Simulation summary

MACE-MPA-0 (machine-learned potential) gives ordered Na0.5K0.5NbO3 (space group R3, rhombohedral) an E_f of -2.6 eV/atom.
DFT-LDA predicts that Mn2FePt3 (space group Cmmm, orthorhombic) (on the lattice of Mn2FeNi3) has a mean NN distance of 2.364 Å and a mean distance between the platinum site and the 12 closest atoms of 2.428 Å.
RPBE gives Nb3Fe3Ga2C2 (space group P-4m2) (on the lattice of Cr3Fe3Ga2C2) a near-Fermi-level density of states (DOS, window half-width ≈ 0.2 eV) of 0.719 states/eV per atom, a spin polarization around the Fermi energy of -0.12 % and a largest on-site spin moment of 1.286 Bohr magnetons.
DFT (r2SCAN) gives Pb2ScNbO6 (space group P4/mmm, tetragonal) (on the lattice of Ba2ScNbO6) (remark: doubtful) a m_e* of 0.48 m_0.
DFT (PBEsol) predicts that VWO5 (space group I4mm, tetragonal) (remark: doubtful: it includes the strain energy of another functional's geometry) has an E_f of -2.2 eV/atom.
optB88-vdW gives PdPbBi (space group I4mm) (+0.5% biaxial strain in the (001) plane) a calculated VBM–CBM gap of 0.0 eV.
SevenNet-0 (machine-learned potential) gives Li2BiNbO6 (space group P4/m, tetragonal) (at 16 GPa) an atomic volume of 11 Å^3/atom.
DFT (PBE) gives Li5PS4Cl2 (space group Amm2, orthorhombic) (+1% biaxial strain in the (001) plane, other dimensions held) a calculated VBM–CBM gap of 2.8 eV.
DFT (PBEsol) gives ThSb2 (space group P4/nmm, tetragonal) a near-Fermi-level density of states (DOS, window half-width ≈ 0.2 eV) of 0.407 states/eV per atom.
DFT-LDA predicts that a sheet of MoTe2 (+2% biaxial strain in its plane) has an electron affinity of 4.2 eV.
DFT (PBEsol) gives ordered Sn0.5GeSi1.5N4 (space group C2, monoclinic) a G_VRH of 101.5 GPa, a Hill-averaged Young's modulus of 262.4 GPa, a ν_H of 0.293, an empirically predicted hardness H_V of 15.32 GPa and a polycrystalline longitudinal sound velocity of 8.358 km s⁻¹.
PET-MAD-S 1.6 (machine-learned potential) predicts that Sc2Zn2CP2 (space group P-6m2, hexagonal) (-1.2% biaxial strain in the (0001) plane) has an atomic volume of 17 Å^3/atom.
DFT (PBEsol) gives ordered Ba0.5Sr0.5Si2 (space group P2/m, monoclinic) an a-axis length of 5.129 Å, a unit cell dimension b of 4.008 Å, a length of lattice vector c of 6.946 Å, a theoretical density of 3.923 g cm⁻³, a mean NN distance of 2.662 Å and a conventional-cell β of 90.21 deg.
DFT (PBEsol) gives ordered Ge0.5Si0.5C (space group R3m, rhombohedral) an E_f of 0.3 eV/atom.
PBE+U gives AgCr5O8 (space group Pmna) a largest on-site spin moment of 3.100 Bohr magnetons.
DFT (PBEsol) gives Ba2RuSnO6 (space group P4/mmm) a near-Fermi-level density of states (DOS, window half-width ≈ 0.2 eV) of 0.418 states/eV per atom, a spin polarization around the Fermi energy of 11.40 % and a largest on-site spin moment of 0.467 Bohr magnetons.
DFT (PBEsol) gives CaZrAl8 (space group C2/m) (on the lattice of BaZrAl8) a near-Fermi-level density of states (DOS, window half-width ≈ 0.2 eV) of 0.426 states/eV per atom.
rev-vdW-DF2 gives AlPS4 (space group P-42c, tetragonal) (remark: without LO-TO splitting) a highest Γ-point phonon frequency of 570 cm^-1.
DFT (PBEsol) predicts that FeGeSi (space group Cmmm, orthorhombic) (-3% biaxial strain in the (001) plane) has a d_max from Fe to its first coordination shell of 2.528 Å and an out-of-plane strain normal to (001) of 1.791 %.
DFT (PBE) gives GeC5Si2 (space group Cm, monoclinic) an E_f of 0.3 eV/atom.
DFT (PBE) gives LiNbO2 (space group P6_3/mmc, hexagonal) (+3% biaxial strain in the (0001) plane, other dimensions held) a harmonic mean of the directional hole effective masses of 0.593 m_0.
HSE06@PBE gives ordered Cs0.5Rb0.5SrCl3 (space group Amm2, orthorhombic) (+1% biaxial strain in the (001) plane) a calculated VBM–CBM gap of 6.6 eV.
DFT-LDA predicts that PbZnSSe (space group P3m1, trigonal) (+1.5% uniaxial strain along [0001]) has a lowest zone-center optical phonon frequency (negative if imaginary) of 13.50 cm^-1.
PBEsol+SOC predicts that Al (space group Fm-3m, cubic) has an atomic volume of 16 Å^3/atom. When it is measured, the volume is 16.41 Å³/atom (diffraction).
MACE-MPA-0 (machine-learned potential) predicts that RhCo (space group P-6m2, hexagonal) has a bulk elastic modulus of 235 GPa.
SevenNet-0 (machine-learned potential) gives Al2GaBNSb3 (space group Amm2, orthorhombic) a G_VRH of 16.17 GPa and a Hill-averaged Young's modulus of 44.11 GPa.
DFT (PBE) predicts that Pt5SbPb (space group P4/mmm, tetragonal) has an atomic volume of 19 Å^3/atom.
SevenNet-l3i5+D3(BJ) (machine-learned potential) gives nevskite (BiSe) (-2.4% biaxial strain in the (0001) plane) an atomic volume of 29 Å^3/atom. In the lab, unstrained BiSe (Fm-3m) shows a volume of 26.87 Å³/atom (diffraction).
PBE+D2 predicts that CuO (space group P4_2/mmc, tetragonal) (+4.5% biaxial strain in the (100) plane) has a calculated VBM–CBM gap of 0.0 eV.
SevenNet-l3i5 (machine-learned potential) predicts that TiMoN (space group I4_1md, tetragonal) (-0.8% biaxial strain in the (001) plane) has an atomic volume of 12 Å^3/atom.
DFT (PBE) predicts that TaWCSi (space group R3m, rhombohedral) (+1% biaxial strain in the (0001) plane) has an atomic volume of 14 Å^3/atom.
hybrid DFT (HSE06) predicts that FePS3 (space group C2/m, monoclinic) (-2.4% biaxial strain in the (001) plane) (remark: not the ground state) has a net magnetization of 0.0 Bohr magnetons per atom.